When bcc Nb is calculated with DFT (r2SCAN), the orientationally averaged unscreened plasma frequency is 9.263 eV and the directionally averaged resistivity–mean free path product is 3.965 10⁻¹⁶ Ω m². As measured, it has a plasma energy of 7.91 eV (from infrared Drude fit, optical) and a product of resistivity and mean free path of 3.72 10⁻¹⁶ Ω m² (the material constant of Mayadas et al.).
When antifluorite Na2Se (Fm-3m) (+1.5% uniaxial strain along [001]) is calculated with PET-OMAD-S (machine-learned potential), the E_strained − E_unstrained is 0.636 meV/atom and the uniaxial stress (+ tensile, − compressive) is 0.525 GPa.
We ran SevenNet-l3i5 (machine-learned potential) on tetragonal Pt₂Si (under 6 GPa) (remark: doubtful: this method may have relaxed the cell to another structure than the given one; without LO-TO splitting) and found that its highest-frequency Γ mode without LO–TO splitting is 302 1/cm.
When AlB2-type HfB2 (P6/mmm) (-1.6% uniaxial strain along [0001]) is calculated with DFT (r2SCAN), the room-temperature resistivity is 4.8 micro-ohm cm. Experimentally, unstrained HfB2 (hexagonal, P6/mmm) has a resistivity of 8.8 μΩ cm (298 K).
We ran DFT (PBE) on B₂NP (Pmc2₁, #26) and found that its volume is 8.7 Å^3/atom.
We ran PET-OMAD-S (machine-learned potential) on LuTi3N4 (Pm-3m) and found that its arithmetic mean of the Voigt and Reuss shear moduli is 160.4 GPa, its Young's modulus E in the Hill approximation is 393.4 GPa, its maximum zone-centre phonon frequency ω_max of the modelled cell is 648.6 1/cm, its mixing enthalpy with respect to Fm-3m LuN and Fm-3m TiN is 106.1 meV/atom, its ν_VRH is 0.226 and its polycrystalline longitudinal elastic wave velocity v_l is 7.690 km/s.
When anatase TiO₂ (I4₁/amd, #141) (under 4.5 GPa) is calculated with HSEsol, the calculated band gap is 3.48 eV. In the lab, TiO2 (anatase, I41/amd) at ambient pressure shows a band gap of 3.2 eV (bulk).
We ran DFT (PBEsol) on tetragonal TiH₂ (remark: doubtful) and found that its room-temperature resistivity is 23.8 micro-ohm cm. In the lab, TiH2 (Fm-3m) shows a resistivity of 71 μΩ cm (polycrystal, 298 K, AC impedance at 10 Hz).
When Al4P3As (P-4m2) is calculated with GFN1-xTB (tight binding), the lowest optical-branch frequency at the BZ center (negative for an imaginary mode) is 75.59 1/cm.
We ran DFT (r2SCAN) on AgPd3 (Pm-3m) and found that its density of states within about 0.4 eV of the Fermi energy is 0.841 states/eV per atom.
When VW2MoC4 (Pmm2) is calculated with DFT (r2SCAN), the volume is 10.1 Å^3/atom.
When Pd (Fm-3m, #225) is calculated with DFT (PBE), the density of states within about 0.2 eV of the Fermi energy is 2.228 states/eV per atom, the mean Fermi velocity ⟨v_F⟩ is 2.756 10⁵ m/s, the arithmetic mean of the Voigt and Reuss shear moduli is 42.06 GPa, the Young's modulus E in the Hill approximation is 116.5 GPa, the elastic stiffness constant C11 is 199.9 GPa and the elastic stiffness constant C12 is 152.7 GPa. In the lab, it shows a shear modulus of 43.6 GPa (fcc, 298 K, annealed), a Young's modulus of 117 GPa (cold worked), a C11 of 224 GPa (fcc) and a C12 of 176.04 GPa (fcc, single crystal, 300 K, adiabatic).
We ran DFT (PBEsol) on rock salt SnAs (under 1.5 GPa) and found that its electronic mean free path at room temperature is 13.88 nm.
We ran DFT (PBEsol) on AlSb (F-43m, #216) (under biaxial strain of +1.5% in the (001) plane) and found that its volume is 29.6 Å^3/atom. When unstrained AlSb (F-43m) is measured, the volume is 28.86 Å³/atom (diffraction).
When rock-salt TiC (Fm-3m) (-0.8% biaxial strain in the (001) plane) is calculated with DFT (PBE), the density of states within about 0.2 eV of the Fermi energy is 0.146 states/eV per atom.
We ran DFT (LDA) on AlB2-type YB₂ and found that its volume is 11.5 Å^3/atom. As measured, YB2 (P6/mmm) has a volume of 12.12 Å³/atom (diffraction).